Calculated properties

* CoNpB₄ in P4/mmm, #123: r2SCAN mass per unit volume 9.46 g/cm3, E_hull (compound itself excluded from the hull) -34 meV/atom, cohesive energy 6.18 eV atom⁻¹, N(E_F) 0.28 per eV per atom
* SeS2 in C2: HSE06+D3 net spin moment 0.00 Bohr magnetons per atom
* Mo₂KF₇ in Fm-3m, #225, double counting: following, kelvin: 600: PBEsol+DMFT at 600 K, paramagnetic DMFT spectral gap in the paramagnetic state 3.6 eV, largest long-lived local moment of the paramagnet along a single axis from dynamical mean-field theory 2.9 Bohr magnetons, largest equal-time local moment along one axis in DMFT 2.98 Bohr magnetons
* Cd₆Hg₃S₈ in C2, #5: r2SCAN+rVV10 net spin moment 0.00 Bohr magnetons per atom
* TaCuNa₂Se₄ in P-42m, #111: r2SCAN computed band gap 2.23 eV
* BeCO₃ in P4₂/mnm, #136: HSE06 computed E_g (direct) 7.68 eV
* Fe₂Cs₄O₅ in C2, #5: r2SCAN+rVV10 computed band gap 2.24 eV
* Al₃Ni₆Si in R3m, #160: r2SCAN bulk modulus K 195 GPa
* Ta₂Zr₅B₁₃ in P-6m2, #187: PBE net spin moment 0.00 Bohr magnetons per atom
* PtFe₇ in Im-3m, #229, double counting: fixed, kelvin: 1200: PBEsol+DMFT at 1200 K with a fixed double counting, paramagnetic DMFT spectral gap in the paramagnetic state 0.0 eV, largest long-lived local moment of the paramagnet along a single axis from dynamical mean-field theory 2.2 Bohr magnetons, largest equal-time local moment along one axis in DMFT 2.57 Bohr magnetons
* V₄SrO₉ in P4/n, #85: r2SCAN+U max. AM spin splitting 0.07 eV, mean altermagnetic band splitting 0.024 eV, stabilization energy of the best altermagnetic state over the best non-altermagnetic state -0.1 meV per magnetic atom
* CrWSi4N8 in P-6m2: r2SCAN+rVV10 modulus of rigidity 96 GPa, E-modulus 232 GPa
* NiCo₃Nb₂ in P6₃/mmc, #194: r2SCAN net spin moment 1.07 Bohr magnetons per atom
* I₂O₅ in Fdd2, #43: r2SCAN+rVV10 net spin moment 0.00 Bohr magnetons per atom
* PuCa₂F₇ in Immm, #71: r2SCAN net spin moment 0.00 Bohr magnetons per atom
* La₄O₄Se₃ in Amm2, #38: PBE mean atomic volume 21.4 Å^3/atom [experimental value: volume = 21.02 Å³/atom (298 K, diffraction)]
* Be₅CaN₄ in I-4, #82: r2SCAN net spin moment 0.00 Bohr magnetons per atom
* Sn₅Ca₆Si₇O₃₀ in P-1, #2: DD-RSH-CAM with spin-orbit coupling computed band gap 7.26 eV
* NaBiF4 in P3: DD-r2SCANH with spin-orbit coupling DD-r²SCANH E_g(min. direct) − E_g(fundamental) 0.42 eV
* RhTi₃ in Pm-3n, #223: r2SCAN mean atomic volume 15.7 Å^3/atom
* Mn₂VB₃ in Cmcm, #63: r2SCAN enthalpy of formation -0.57 eV atom⁻¹
* MgMnNi4 in F-43m: r2SCAN max. atomic moment 4.01 Bohr magnetons, net magnetization 0.95 T, unsigned degree of spin polarisation at E_F 56 %, E(lowest non-FM order) − E(FM) 32 meV per magnetic atom
* Be₂BPN₄ in Pc, #7: HSE06 computed E_g (direct) 6.79 eV
* Cu₃BrCl₂ in P4₂/mmc, #131: r2SCAN+rVV10 mass per unit volume 3.77 g/cm3, E_hull (compound itself excluded from the hull) 143 meV/atom, cohesive energy 3.11 eV atom⁻¹
* Cr₂TlF₇ in Imma, #74: r2SCAN+U max. atomic moment 2.42 Bohr magnetons, net magnetization 0.00 T, E(lowest non-FM order) − E(FM) -9 meV per magnetic atom
* CrZnF₆ in R-3, #148: r2SCAN+U net spin moment 0.25 Bohr magnetons per atom
* TiNiNaCl₇ in C2/m, #12: PBE net spin moment 0.10 Bohr magnetons per atom
* BaTa2N4 in Cmcm: r2SCAN net spin moment 0.00 Bohr magnetons per atom
* KDy(SO4)2 in P-3m1: HSE06 (remark: 4f levels left out) computed band gap 7.20 eV
* SnHgCs₂ in Cmcm, #63, non-spin-polarized: r2SCAN mass per unit volume 5.20 g/cm3, cohesive energy 1.62 eV atom⁻¹
* LaNI in C2/m, #12: r2SCAN net spin moment 0.00 Bohr magnetons per atom
* ReSi in P213: r2SCAN enthalpy of formation -0.29 eV atom⁻¹ [experimental value: formation enthalpy = -52.7 kJ/mol (cubic, 298 K, uncertainty 20.9 kJ/mol)]